Compound, Space group, System, lab value, Method, Remark, Result
ordered In0.75Ga0.25Te0.5Se0.5(100) surface, C2, thickness t = 8.2 Å, -, r2SCAN meta-GGA, -, electron affinity χ 4.46 eV
cubic aluminum phosphide, -, "Zn_Al, on 1 of 16 sublattice sites", -, DFT (PBEsol), doubtful: it includes the strain energy of another functional's geometry, substitution energy 1.54 eV
Cs2MnHF5, I4mm, -, -, revPBE, doubtful: it includes the strain energy of another functional's geometry, formation energy -2.18 eV per atom
barium titanate, Amm2, "Va_Ti×, supercell of 30 atoms", -, DFT (PBE), -, total magnetization of the cell 4 μ_B; maximum site-projected spin moment 0.399 μ_B
rutile hafnium oxide, -, -, -, DFT (PBE), -, unit cell dimension a 4.881 Å; lattice parameter c 3.238 Å
CHfNTi(11-20) surface, R3m, thickness t = 4.7 Å, -, DFT (PBEsol), -, nearest-neighbor distance averaged over all atoms 2.098 Å; z_max − z_min of the slab's atomic positions 3.220 Å; shortest interatomic distance 2.072 Å
ScSi4V, F222, -, -, PET-OMat-S (machine-learned potential), -, formation energy -0.35 eV per atom
CoFe5Rh4, P4/m, "Pt_Fe (8-fold site), 20% Pt doping", -, PW91, -, total magnetization of the cell 17.21 μ_B; maximum site-projected spin moment 2.975 μ_B
F12MnSb2, -, "Sn_Sb in a sheet, 16.7% Sn doping", -, PBEsol+U, -, total magnetization of the cell 14 μ_B; maximum site-projected spin moment 4.683 μ_B
Al2Cl3F3, Fmmm, -, -, vdW-DF-cx, -, effective mass of electrons 0.36 m0
AlCuNi2(110) surface, Pmm2, thickness t = 4.2 Å, -, r2SCAN meta-GGA, -, electron work function 4.85 eV
ordered Ge1.5Si1.5N4, R-3m, "Li_i×, supercell of 28 atoms", -, PBE+D3(BJ), -, calculated widest DOS gap near the Fermi level EF 1.474 eV; calculated gap between the highest occupied and lowest unoccupied levels 0.000 eV
ordered Ge0.5Si0.5O2(100) surface, Cmmm, thickness t = 15.3 Å, -, PW91, doubtful: it includes the strain energy of another functional's geometry, specific surface energy 1.05 J/m^2
AlGa2P3(100) surface, I-4m2, thickness t = 5.8 Å, -, r2SCAN meta-GGA, -, electron affinity χ 5.08 eV
Pb2SeTe, R-3m, "(11-20) surface, 6.7 Å film", -, DFT (PBEsol), -, electron work function 4.45 eV
zirconium ditelluride, -, 2D slab, -, PW91, -, electron work function 4.91 eV
S3SeVW, P3m1, "Va_S× (site 3 of 3), supercell of 24 atoms", -, PBE+D3(BJ), -, average displacement of first-nearest-neighbor atoms away from the defect site -0.037 Å; maximum host-atom displacement Δr_max 0.046 Å
ordered Zr0.5Ti0.5N, Cmmm, "Va_N× (site 2 of 4), supercell of 32 atoms", -, DFT (PBEsol), -, density of states N(E) averaged over approximately EF ± 0.4 eV 0.387 states/eV per atom
chalcopyrite CdSnAs2, I-42d, "(110) surface, 8.6 Å film", -, PBE+D3, doubtful: it includes the strain energy of another functional's geometry, specific surface energy 0.64 J/m^2
Bi2Cs, Fd-3m, "Sb_Bi, 25% Sb doping", -, DFT (PBEsol), "doubtful: the k-mesh, or the interpolation on it, may be too coarse", unit cell dimension a 9.549 Å; average bond length at the dopant site (6 nearest neighbors) 3.296 Å; ΔV/V (per-atom volumes) -3.073 %
IrSi2Ti, P2_1/m, -, -, r2SCAN meta-GGA, doubtful: it includes the strain energy of another functional's geometry, formation energy -0.63 eV per atom
In5P3As2, I-4m2, "(100) surface, 8.6 Å film", -, TPSS, doubtful: it includes the strain energy of another functional's geometry, specific surface energy 0.50 J/m^2
Al2GaO6Sc, R3, "Va_Al× (site 1 of 2), 40-atom cell, chemical potentials of the pure elements", -, r2SCAN meta-GGA, -, formation energy 12.89 eV
PtTe, R-3m, -, volume 22.65 Å³/atom (diffraction), PBE+D3(BJ), -, volume 22.3 Å³/atom
nickel monoaluminide(11-20) surface, R-3m, thickness t = 6.8 Å, -, DFT (PBEsol), -, specific surface energy 1.95 J/m^2
CsCl-type CaTl, Pm-3m, "Hf_Ca, 3.12% Hf doping", -, DFT (PBE), -, density of states N(E) averaged over approximately EF ± 0.4 eV 0.549 states/eV per atom
GaAl2P3, Imm2, "(010) surface, 17.4 Å film", -, DFT-LDA, doubtful: it includes the strain energy of another functional's geometry, specific surface energy 1.16 J/m^2
AlIn2P2Sb, Imm2, -, -, DFT (PBE), -, effective mass of electrons 0.07 m0
defect chalcopyrite cadmium gallium telluride, I-4, "Va_Cd×, supercell of 35 atoms", -, DFT (PBEsol), doubtful, total magnetization of the cell 0.226 μ_B; maximum site-projected spin moment 0.044 μ_B
ordered In0.75Ga0.25P, Amm2, "Sn_Ga, biaxial ε∥ = -0.75% on (001), doping level 1/4", -, DFT-LDA, doubtful: it includes the strain energy of another functional's geometry, substitution energy 1.28 eV
8H-zinc sulfide, -, "Sb_S (site 3 of 4), on 1 of 24 sublattice sites", -, DFT (PBE), -, unit cell dimension a 3.864 Å; lattice parameter c 25.43 Å; average bond length at the dopant site (4 nearest neighbors) 2.578 Å; ΔV/V (per-atom volumes) 1.857 %
BaCl2F2Mg, Cm, "O_Cl (site 2 of 4), on 1 of 8 sublattice sites", -, HSE06@PBE, -, calculated gap between the highest occupied and lowest unoccupied levels 3.574 eV; total magnetization of the cell 1 μ_B; maximum site-projected spin moment 0.444 μ_B